Computed values

PET-OMat-S (machine-learned potential) predicts that Ca2In3As3 (P4mm) has an elastic constant C44 of 17.26 GPa, a Poisson's ratio (Hill average) of 0.319, a longitudinal speed of sound in a polycrystal of 3.021 km/s, a transverse speed of sound in a polycrystal of 1.556 km/s and an elastic Debye temperature of 177.4 K.
MACE-MPA-0 (machine-learned potential) predicts that rutile SnO2 (P42/mnm) has an elastic constant C44 of 86.03 GPa and a Poisson's ratio (Hill average) of 0.290. As measured, it has a C44 of 103.1 GPa (single crystal, 300 K) and a Poisson's ratio of 0.291 (polycrystal, 293 K).
LDA gives tetragonal Ba2GaSbO6 (P4/mmm, no. 123) an elastic constant C44 of 113.8 GPa, a Poisson's ratio (Hill average) of 0.219, a longitudinal speed of sound in a polycrystal of 6.490 km/s, a transverse speed of sound in a polycrystal of 3.893 km/s and an elastic Debye temperature of 545.4 K.
PBE predicts that CsHgSb (P63/mmc) has an elastic constant C44 of 7.67 GPa, a Poisson's ratio (Hill average) of 0.262, a longitudinal speed of sound in a polycrystal of 2.386 km/s, a transverse speed of sound in a polycrystal of 1.354 km/s and an elastic Debye temperature of 128.5 K.
PBE predicts that trigonal InGaAlSb3 (P3m1, no. 156) has an elastic constant C44 of 21.65 GPa, a Poisson's ratio (Hill average) of 0.265, a Vickers hardness (empirical estimate) of 3.581 GPa, a longitudinal speed of sound in a polycrystal of 3.870 km/s, a transverse speed of sound in a polycrystal of 2.188 km/s and an elastic Debye temperature of 227.7 K.
MACE-MPA-0 (machine-learned potential) predicts that trigonal MgZnSe2 (P3m1, no. 156) has an elastic constant C44 of 17.48 GPa.
PET-MAD-S 1.6 (machine-learned potential) predicts that Mg5HgS3Te3 (P3m1) has an elastic constant C44 of 13.17 GPa, a Poisson's ratio (Hill average) of 0.335, a longitudinal speed of sound in a polycrystal of 4.089 km/s, a transverse speed of sound in a polycrystal of 2.038 km/s and an elastic Debye temperature of 223.1 K.
r2SCAN predicts that hexagonal Co3Ge2 (P-6m2, no. 187) (remark: doubtful) has an elastic constant C44 of 38.24 GPa, a Poisson's ratio (Hill average) of 0.344, a longitudinal speed of sound in a polycrystal of 5.213 km/s, a transverse speed of sound in a polycrystal of 2.541 km/s and an elastic Debye temperature of 363.5 K.
SevenNet-l3i5+D3(BJ) (machine-learned potential) gives Cd3Hg3SSe5 (P3m1) an elastic constant C44 of 9.64 GPa, a Poisson's ratio (Hill average) of 0.397, a longitudinal speed of sound in a polycrystal of 3.136 km/s, a transverse speed of sound in a polycrystal of 1.295 km/s and an elastic Debye temperature of 142.7 K.
PET-OMAD-S (machine-learned potential) predicts that trigonal SrSi2 (P-3m1, no. 164) has an elastic constant C44 of 46.64 GPa, a Poisson's ratio (Hill average) of 0.261, a longitudinal speed of sound in a polycrystal of 5.240 km/s, a transverse speed of sound in a polycrystal of 2.982 km/s and an elastic Debye temperature of 349.1 K. Experiment gives SrSi2 (P4332) a Debye temperature of 380 K (polycrystal, from elastic constants, quoted from Hashimoto et al.).
PET-OMat-S (machine-learned potential) gives hexagonal Ta2Nb2CrWN6 (P-6, no. 174) an elastic constant C44 of 133.7 GPa, a Poisson's ratio (Hill average) of 0.304, a longitudinal speed of sound in a polycrystal of 6.395 km/s, a transverse speed of sound in a polycrystal of 3.395 km/s and an elastic Debye temperature of 506.2 K.
SevenNet-l3i5 (machine-learned potential) gives trigonal TiMoC (P3m1, no. 156) an elastic constant C44 of 80.39 GPa, a Poisson's ratio (Hill average) of 0.322, a longitudinal speed of sound in a polycrystal of 6.803 km/s, a transverse speed of sound in a polycrystal of 3.488 km/s and an elastic Debye temperature of 498.6 K.
MACE-MPA-0 (machine-learned potential) predicts that trigonal Tl4VSnF12 (P-3m1, no. 164) has an elastic constant C44 of 8.20 GPa, a Poisson's ratio (Hill average) of 0.354, a longitudinal speed of sound in a polycrystal of 2.376 km/s, a transverse speed of sound in a polycrystal of 1.128 km/s and an elastic Debye temperature of 144.3 K.
PET-OMAD-S (machine-learned potential) gives tetragonal Sn (I4/mmm, no. 139) an elastic constant C44 of 12.69 GPa, a Poisson's ratio (Hill average) of 0.340, a Vickers hardness (empirical estimate) of 2.016 GPa, a longitudinal speed of sound in a polycrystal of 3.211 km/s, a transverse speed of sound in a polycrystal of 1.581 km/s and an elastic Debye temperature of 158.8 K. As measured, Sn (I41/amd) has a longitudinal speed of sound of 3380 m/s (293 K), a transverse speed of sound of 1.67 km/s (293 K, isotropic solid) and a Debye temperature of 200 K (compiled low-temperature limit). As measured, Sn (body-centred tetragonal, I41/amd) has a Knoop hardness of 7 kgf/mm², or 0.069 GPa. As measured, Sn (tetragonal, I41/amd) has a Poisson's ratio of 0.33 (298 K).
LDA predicts that cubic TiN (Fm-3m, no. 225) (on the lattice of TiC) has an elastic constant C44 of 169.0 GPa, a Poisson's ratio (Hill average) of 0.207, a longitudinal speed of sound in a polycrystal of 9.602 km/s, a transverse speed of sound in a polycrystal of 5.839 km/s and an elastic Debye temperature of 902.4 K. When unstrained TiN (B1, Fm-3m) is measured, the Debye temperature is 636 K (calorimetric, computed per mole of metal atoms only, low-temperature specific heat). When unstrained TiN (Fm-3m) is measured, the Poisson's ratio is 0.22, the longitudinal speed of sound is 9.4 km/s (Brillouin scattering) and the transverse speed of sound is 5.72 km/s (Brillouin scattering). When unstrained TiN (cubic, Fm-3m) is measured, the C44 is 170 GPa.
PBE predicts that cubic Al4P3N (P-43m, no. 215) has an elastic constant C44 of 73.89 GPa, a Poisson's ratio (Hill average) of 0.253, a Vickers hardness (empirical estimate) of 8.713 GPa, a longitudinal speed of sound in a polycrystal of 8.332 km/s, a transverse speed of sound in a polycrystal of 4.793 km/s and an elastic Debye temperature of 607.5 K.
PET-MAD-S 1.6 (machine-learned potential) predicts that ScZn2S3F (P-6m2) has an elastic constant C44 of 1.49 GPa and a Poisson's ratio (Hill average) of 0.442.
LDA gives cubic Zn4Te3Se (P-43m, no. 215) an elastic constant C44 of 36.39 GPa, a Poisson's ratio (Hill average) of 0.298, a longitudinal speed of sound in a polycrystal of 4.054 km/s, a transverse speed of sound in a polycrystal of 2.174 km/s and an elastic Debye temperature of 244.3 K.
MACE-MPA-0 (machine-learned potential) predicts that trigonal HfZr2S6 (P-3m1, no. 164) has an elastic constant C44 of 28.62 GPa.
Tersoff (force field) gives rhombohedral Ge3Si11 (R3m, no. 160) an elastic constant C44 of 47.07 GPa, a Poisson's ratio (Hill average) of 0.259, a Vickers hardness (empirical estimate) of 8.032 GPa, a longitudinal speed of sound in a polycrystal of 7.335 km/s, a transverse speed of sound in a polycrystal of 4.183 km/s and an elastic Debye temperature of 505.3 K.
PET-OMat-S (machine-learned potential) gives RuMn3Te8 (R-3) an elastic constant C44 of 73.66 GPa.
r2SCAN+rVV10 gives Mo (Im-3m) an elastic constant C44 of 108.3 GPa. When Mo (Im-3m) is measured, the C44 is 109.2 GPa (bcc, 298 K).
LAK gives cubic Ru (Fm-3m, no. 225) an elastic constant C44 of 230.3 GPa, a Poisson's ratio (Hill average) of 0.244, a longitudinal speed of sound in a polycrystal of 6.562 km/s, a transverse speed of sound in a polycrystal of 3.819 km/s and an elastic Debye temperature of 521.6 K. In the lab, Ru (hcp, P63/mmc) shows a Poisson's ratio of 0.25 (298 K, annealed), a longitudinal speed of sound of 6530 m/s (293 K) and a transverse speed of sound of 3740 m/s. In the lab, Ru (hexagonal, P63/mmc) shows a Debye temperature of 600 K (approximate).
PBE gives tetragonal Ga3As2Sb (I-4m2, no. 119) an elastic constant C44 of 43.47 GPa, a Poisson's ratio (Hill average) of 0.234, a Vickers hardness (empirical estimate) of 5.288 GPa, a longitudinal speed of sound in a polycrystal of 4.417 km/s, a transverse speed of sound in a polycrystal of 2.603 km/s and an elastic Debye temperature of 290.9 K.
AM05 gives rock salt HfN an elastic constant C44 of 122.3 GPa, a Poisson's ratio (Hill average) of 0.257, a longitudinal speed of sound in a polycrystal of 6.052 km/s, a transverse speed of sound in a polycrystal of 3.463 km/s and an elastic Debye temperature of 509.8 K. In experiments on it, the C44 is 150 GPa (295 K, neutron scattering), the Poisson's ratio is 0.28 (sound velocity) and the Debye temperature is 421 K (B1, calorimetric, computed per mole of metal atoms, not per mole of all atoms, low-temperature specific heat).
PET-OMAD-S (machine-learned potential) gives tetragonal AgIn3As2Se2 (P-4m2, no. 115) an elastic constant C44 of 26.35 GPa, a Poisson's ratio (Hill average) of 0.336, a longitudinal speed of sound in a polycrystal of 3.709 km/s, a transverse speed of sound in a polycrystal of 1.842 km/s and an elastic Debye temperature of 203.2 K.
PBE gives Ga4P2AsSb (R3m) an elastic constant C44 of 35.01 GPa, a Poisson's ratio (Hill average) of 0.247, a Vickers hardness (empirical estimate) of 5.592 GPa, a longitudinal speed of sound in a polycrystal of 4.845 km/s, a transverse speed of sound in a polycrystal of 2.808 km/s and an elastic Debye temperature of 322.7 K.
PET-OMAD-S (machine-learned potential) gives rhombohedral Bi4Se3 (R-3m, no. 166) an elastic constant C44 of 27.13 GPa, a Poisson's ratio (Hill average) of 0.318, a longitudinal speed of sound in a polycrystal of 2.701 km/s, a transverse speed of sound in a polycrystal of 1.395 km/s and an elastic Debye temperature of 150.4 K.
PET-OMat-S (machine-learned potential) gives tetragonal HfSn5N8 (I-4, no. 82) an elastic constant C44 of 65.32 GPa, a Poisson's ratio (Hill average) of 0.326, a longitudinal speed of sound in a polycrystal of 4.754 km/s, a transverse speed of sound in a polycrystal of 2.416 km/s and an elastic Debye temperature of 322.7 K.
PET-OMat-S (machine-learned potential) predicts that rhombohedral Co2Pd2Mn (R3m, no. 160) has an elastic constant C44 of 48.74 GPa, a Poisson's ratio (Hill average) of 0.334, a longitudinal speed of sound in a polycrystal of 4.756 km/s, a transverse speed of sound in a polycrystal of 2.377 km/s and an elastic Debye temperature of 334.6 K.
MACE-MPA-0 (machine-learned potential) predicts that hexagonal Bi2GaInSe6 (P-6m2, no. 187) has an elastic constant C44 of 20.73 GPa.
SevenNet-0+D3(BJ) (machine-learned potential) gives Ga5Al3Se6S2 (P3m1) an elastic constant C44 of 6.47 GPa and a Poisson's ratio (Hill average) of 0.285.